First-principles data

DFT-LDA predicts that geikielite (TiMgO3) (R-3) has a V/N of 10 Å^3/atom. Measurements on it find a volume of 10.25 Å³/atom (diffraction).

DFT-LDA predicts that Al2PSb (R-3m) has a heat of formation of -0.2 eV atom⁻¹.

RPBE gives PtAu (R-3m) a density of states N(E) averaged over approximately E_F ± 0.4 eV of 0.654 states/eV per atom.

DFT (PBEsol) gives GaInAsSb (Pmm2) (remark: without LO-TO splitting) a top zone-centre optical mode of 227 1/cm.

DFT (PBEsol) gives RuWO4 (Cmmm) (-2.25% biaxial strain in the (100) plane) an a-axis lattice constant of 6.812 Å, a unit cell dimension b of 6.677 Å, a lattice parameter c of 2.718 Å, a D_calc of 9.375 g/cm3, a mean nearest-neighbor separation of 1.925 Å and a minimum first-shell distance around O of 1.923 Å.

PET-OMat-S (machine-learned potential) gives Heusler CuNi2Sb a V/N of 13 Å^3/atom.

RPBE predicts that Ni5CuFe2 (Pmmm) (+0.5% biaxial strain in the (001) plane) has a theoretical bandgap of 0.0 eV.

rev-vdW-DF2 gives Ag2HfMoF12 (Cmmm) (+1% uniaxial strain along [010]) a V/N of 16 Å^3/atom.

WC gives Ti3Cu (Pm-3n) a lowest zone-center optical phonon frequency (negative if imaginary) of 124.0 1/cm.

DFT-LDA gives wurtzite CdS (P63mc) a lowest zone-center optical phonon frequency (negative if imaginary) of 40.91 1/cm.

PET-OMAD-S (machine-learned potential) predicts that PbKCl3 (Pm-3m) has a heat of formation of -1.4 eV atom⁻¹.

DFT (PBEsol) gives AlGa5As6 (P3m1) a D_calc of 5.022 g/cm3, a mean nearest-neighbor separation of 2.451 Å, an a-axis lattice constant of 3.995 Å, a lattice parameter c of 19.74 Å and an average As-site bond length (4 nearest neighbors) of 2.453 Å.